Computed values

## InAl3P2As2 (space group Pmm2)
HSE06@PBE results
theoretical VBM–CBM gap: 1.80 eV

## Li3PS2Se2 (space group Fmm2)
GGA-PBE results
theoretical VBM–CBM gap: 1.79 eV

## Ga4AlP5 (space group Imm2)
HSE06@PBE results
theoretical VBM–CBM gap: 2.30 eV

## GaAlAsP (space group Pm), uniaxial strain ε = -4.5% along [010]
GGA-PBE results
theoretical VBM–CBM gap: 0.78 eV

## Cu2InGaO4 (space group P-3m1), uniaxial strain ε = +1.5% along [0001]
GW (G0W0@PBE) results
theoretical VBM–CBM gap: 1.50 eV

## W2MoSe6, isolated sheet, at the lattice parameters of W2MoS6
GGA-PBEsol results
theoretical VBM–CBM gap: 1.42 eV

## HfZr3Se8 (space group Pmm2)
revPBE results
theoretical VBM–CBM gap: 0.45 eV

## CsRbLu2Se4 (space group P-1), C2/m ordering
HSE06@PBE results
theoretical VBM–CBM gap: 2.83 eV

## Rb2Au2I5Cl (space group Cm), (100) in-plane biaxial strain of -1%
HSE06@PBE results
theoretical VBM–CBM gap: 0.93 eV

## Sn3SiO8 (space group Cmmm)
PW91 results
theoretical VBM–CBM gap: 0.42 eV

## LiRuN (space group P6_3mc)
TPSS results
theoretical VBM–CBM gap: 0.29 eV

## 21R-SiC, uniaxial strain ε = +1.5% along [0001]
GGA-PBEsol results
theoretical VBM–CBM gap: 1.68 eV
lab value: unstrained SiC (21R, R3m): band gap 2.86 eV (4.2 K, indirect, exciton gap (exciton binding energy not added))

## Sc2SeTe2, sheet
HSE results
theoretical VBM–CBM gap: 1.29 eV

## CsYCdSe3 (space group Cmcm)
rSCAN results
theoretical VBM–CBM gap: 2.58 eV
lab value: optical gap 2.54 eV (for light along the 11.1 Å axis, at an unstated temperature, by optical absorption, on a single crystal)

## In2AlN3 (space group P-3m1)
HSE06@PBE results
theoretical VBM–CBM gap: 1.90 eV

## Ba3HfSn2O9 (space group P4/mmm), -0.5% uniaxial strain along [110]
HSE06@PBE results
theoretical VBM–CBM gap: 3.28 eV